DFT results

r2SCAN+SOC run on La₆PtSe₃S₂ (P1̄), neutral Pt on the S site, 36-atom supercell, referenced to the pure elements (remark: doubtful: it includes the strain energy of another functional's geometry) finished: formation energy E_f = 2.77 eV
DFT (r2SCAN) run on BaAu₅ (P6/mmm), (101̄0) facet, 12.0 Å thick film finished: specific surface energy = 0.97 J/m²
DFT-PBEsol run on Co₃Pd (P6₃/mmc) finished: calculated band gap = 0.00 eV
MACE-MPA-0 (machine-learned potential) run on Sc₂Nb₂Fe₂SiGe₃ (Cm) finished: polycrystalline shear modulus in the Voigt-Reuss-Hill approximation = 67.22 GPa, VRH-averaged elastic modulus E = 172.4 GPa, largest normal-mode wavenumber at the simulation cell's Brillouin-zone center = 397.7 cm-1, formation energy referenced to the C2/m phases of ScNbFeSi₂ and ScNbFeGe₂ = -28.31 meV per atom, Poisson's ratio (Voigt–Reuss–Hill average) = 0.283, polycrystalline longitudinal sound velocity = 5.807 km/s
PET-MAD-S 1.6 (machine-learned potential) run on SrMgAg₂Zn₂ (P3̄m1) finished: lowest q = 0 optical phonon frequency ν_opt (minus sign if imaginary) = 59.72 cm-1
HSEsol run on CdTiTeO₆ (P312) finished: calculated Eg (direct) = 4.293 eV
DFT-PBEsol run on Ho₂PdZn (P4/mmm) finished: heat of formation = -0.65 eV/atom
DFT-PBEsol run on SmRu₂Si₂ (I4/mmm), (100) facet, 4.2 Å thick film finished: mean distance to the closest neighbouring atom = 2.471 Å, distance between the top and bottom atomic planes of the slab = 2.086 Å, closest atom–atom distance = 2.329 Å
HSE03+SOC run on Na₃Tl₂Br₅ (C2/m), (100) facet, 6.3 Å thick film finished: calculated Eg (direct) = 3.611 eV
DFT-PBEsol run on In₄GaAl₃P₈ (Cm), neutral P on the In site (site 2 of 3), 32-atom supercell, referenced to the pure elements finished: formation energy E_f = 1.99 eV
r2SCAN+D3(BJ) run on Mo₃Ru₅ (P6̄m2) finished: heat of formation = 0.08 eV/atom
MACE-MPA-0 (machine-learned potential) run on NiSbAs (Pmn2₁) (remark: without LO-TO splitting) finished: top zone-centre optical mode = 251 cm-1
DFT-PBEsol run on Hf5Si4 (P41212), Sn substituting for Si (site 1 of 2), 1 in 16 finished: substitutional energy = 1.64 eV
optPBE-vdW run on Fe2P2O7 (C2/m), (010) surface, 4.0 Å film (remark: doubtful: it includes the strain energy of another functional's geometry) finished: specific surface energy = 0.76 J/m²
r2SCAN+D3(BJ) run on ZnIn₂S₄ (R3m), freestanding sheet, 2L finished: cleavage energy Ecl = 0.68 J/m²
DFT-PBEsol run on TiPdGe (P63mc), (11-20) surface, 8.4 Å film finished: specific surface energy = 1.93 J/m²
r2SCAN+rVV10 run on MgCuAs (P3m1), neutral Cu vacancy (10-fold site), 54-atom cell, from the pure elements finished: formation energy E_f = -0.52 eV
MACE-MPA-0 (machine-learned potential) run on K₂CaHfSe₄ (P2/m), Sr incorporated on the K sublattice (site 2 of 2), 1-in-8 replacement finished: substitutional energy = -1.36 eV
hybrid DFT (HSE06) run on In₃AlPAs₃ (Pm), neutral In self-interstitial, 32-atom supercell, referenced to the pure elements (remark: doubtful: it includes the strain energy of another functional's geometry) finished: formation energy E_f = 3.78 eV
rVV10 run on Zr₅P₂Se₄ (C2/m), neutral vacancy on the Se sublattice (3-fold site), 33 atoms per supercell finished: average displacement of first-nearest-neighbor atoms away from the defect site = 0.147 Å, max. displacement of host atoms = 0.148 Å
DFT (r2SCAN) run on MgCd₇SSe₇ (P3m1), Al incorporated on the Cd sublattice (site 6 of 7), 1-in-21 replacement finished: a-axis length = 4.307 Å, c-axis length = 27.93 Å, average distance from the dopant site to its 4 nearest neighbors = 2.428 Å, atomic volume change ΔΩ/Ω0 = -0.158 %
DD-r2SCANH run on Rb₂PdF₂Cl₂ (Pmm2), Cs incorporated on the Rb sublattice (site 2 of 2), 1-in-8 replacement (remark: doubtful) finished: calculated largest energy gap near the Fermi level = 6.058 eV
MACE-MPA-0 (machine-learned potential) run on ScSbO4 (P21/c) finished: polycrystalline shear modulus in the Voigt-Reuss-Hill approximation = 90.06 GPa, VRH-averaged elastic modulus E = 229.1 GPa, Poisson's ratio (Voigt–Reuss–Hill average) = 0.272, polycrystalline longitudinal sound velocity = 7.420 km/s, transverse wave speed cT in a polycrystalline solid = 4.153 km/s, elastic Debye temperature θD = 597.4 K
DFT (LDA) run on Sr₄Cu₂Al₃ (C2/m) finished: cell volume per atom = 25.8 Å^3/atom
WC run on LiLa₂AuO₂Se₂ (P4̄m2), Cd incorporated on the Li sublattice, 1-in-4 replacement (remark: doubtful: it includes the strain energy of another functional's geometry) finished: substitutional energy = 2.60 eV
DFT (r2SCAN) run on Nb₆SeS (Pm3̄) finished: N(E) within ~0.4 eV of EF = 0.524 states/eV per atom, formation energy referenced to the Pm3̄n phases of Nb₃S and Nb₃Se = 6.394 meV per atom
vdW-DF3-opt2 run on WMo₃Se₃Te₅ (P1), Sb incorporated on the Te sublattice (site 2 of 5), 1-in-10 replacement finished: substitutional energy = 0.97 eV
r2SCAN+D3(BJ) run on In₂Ga₂Se₅Te (Cm) finished: cell volume per atom = 26.8 Å^3/atom
hybrid DFT (HSE06) run on BaZnOS (Pca21), neutral S interstitial, 32-atom cell finished: calculated largest energy gap near the Fermi level = 3.239 eV, calculated E_gap (HOMO-LUMO) = 3.239 eV [measured: undoped BaZnOS (Cmcm): band gap 3.9 eV (powder, diffuse reflectance)]
DFT (r2SCAN) run on Y₈Te (P6̄2m) finished: a-axis length = 9.282 Å, c-axis length = 3.868 Å
DFT (r2SCAN) run on Mg₄Zr₄Pd₃Pt₅ (Cm) finished: calculated density = 10.22 g/cm^3, mean distance to the closest neighbouring atom = 2.690 Å, a-axis length = 18.85 Å, b = 4.370 Å, c-axis length = 7.567 Å, lattice parameter β (conventional cell) = 113.7 °
DFT-PBEsol run on In2GaP2Sb (Cm), (010) surface, 8.4 Å film finished: electron affinity = 3.94 eV